DFT results

compound	space group	case	method	remark	result	expt.
Li3SSe3Ta	R3m, rhombohedral	-	PBEsol	-	bulk modulus B 10 GPa	-
Cs4GaBr5	I4	-	LAK	doubtful	effective mass of electrons 0.88 m₀	-
hafnium disulfide	R-3m, rhombohedral	P = 0.5 GPa	HSE06+D3	-	ΔV/V_0 -2.199 %	-
BeTe4Zn3	P-43m, cubic	(001)-plane biaxial strain: -3%	r2SCAN	-	crystal density 5.676 g/cm³; mean nearest-neighbour distance 2.518 Å; shortest center-to-vertex distance in the Be coordination polyhedron 2.460 Å; d_max from Be to its first coordination shell 2.460 Å; relative change in the (001) interplanar spacing 2.970 %	-
NScTi2	Cmmm, orthorhombic	-	PBEsol	without LO-TO splitting	maximum zone-center phonon frequency (no LO-TO splitting) 624 cm^-1	-
Hf3NbC2Si2	P3m1	-	PET-OMat-S (machine-learned potential)	-	G_VRH 101.2 GPa; VRH-averaged elastic modulus E 253.3 GPa; elastic constant C11 269.1 GPa; elastic constant C12 100.9 GPa; elastic constant C13 120.8 GPa; elastic constant C33 317.9 GPa	-
MnPSe	Pmn2_1, orthorhombic	-	HSE06	-	effective mass of electrons 0.38 m₀	-
CaNi4O8	R-3m, rhombohedral	-	PBEsol	-	V/N 12 A^3/atom	-
CaCu2Ga2Sc	P-3m1, trigonal	-	HISS	-	V/N 19 A^3/atom	-
AlF5KRb	Pmmm, orthorhombic	strained +1.5% in shear between [010] and [100]	HSE06+BSE	-	lowest direct exciton binding energy 1.752 eV; excitation energy of the lowest-lying bright excitonic state 7.114 eV; n(589 nm) with excitonic effects 1.427	-
c-boron nitride	-	uniaxial strain ∥ [001]: +3.6%	AM05	-	calculated minimum direct energy gap 8.438 eV	BN (hexagonal (layered), P63/mmc): smallest direct gap = 6.42 eV (film, 300 K, photocurrent excitation spectroscopy)
ordered Mg0.5Cd0.5Cu	Fm-3m, cubic	-	MACE-MPA-0 (machine-learned potential)	-	G_VRH 28.47 GPa; VRH-averaged elastic modulus E 76.05 GPa; Poisson's ratio (Hill) 0.336	-